Calculated properties

crystal	space group	system	theory	remark	result	experiment
layered perovskite Sr2MoO4	-	under 8 GPa	rev-vdW-DF2	-	electronic DOS in a window of about ±0.2 eV centered on the Fermi energy 0.325 states/eV per atom	-
PtSn4	Ccce	-	r2SCAN	-	cell parameter a 6.469 angstrom; b-axis lattice constant 11.53 angstrom; cell length c 6.435 angstrom; mass density 9.274 g/cc; mean nearest-neighbour (NN) spacing 2.801 angstrom	a = 6.426, b = 11.381, c = 6.397 Å (diffraction, on the paper's own axes)
Ti2Ni2GeSi3	Pm	(001)-plane biaxial strain: +2%	r2SCAN	-	calculated E_g 0.00 eV	-
HfSe2	-	sheet	PBEsol	-	mean 2D Young's modulus 70.06 N/m	-
La2MnPtO6	P21/c	-	PBE+U	-	average volume per atom 13.3 Å³/atom	-
CdBiSbTe4	-	nanosheet, fixed MnBiSbTe4 cell	PBE	-	E_vac − E_CBM 4.23 eV	-
HfNbO4	P21	-	r2SCAN	-	Nb-site bond length averaged over the 7 nearest neighbours 2.116 angstrom	-
CsSrCl3	Cmcm	(100)-plane biaxial strain: +1.5%	SevenNet-l3i5+D3(BJ) (machine-learned potential)	-	average volume per atom 34.7 Å³/atom	-
RuIr2TaO8	Cmm2	-	PBE	-	electronic DOS in a window of about ±0.4 eV centered on the Fermi energy 0.403 states/eV per atom; electron spin polarization in an energy window around E_F -3.03 %; largest single-site spin moment (m_max) 0.427 μ_B	-
Pd7Ni6Hg6Al7	R-3	-	PBE	-	largest single-site spin moment (m_max) 0.000 μ_B	-
GeSiO4	P63	-	rigid-ion Morse (force field)	doubtful; without LO-TO splitting	highest-frequency Γ mode without LO–TO splitting 1112 cm⁻¹	-
Pt3PdGe2Si2	Pm	-	PBEsol	-	electronic DOS in a window of about ±0.2 eV centered on the Fermi energy 0.245 states/eV per atom	-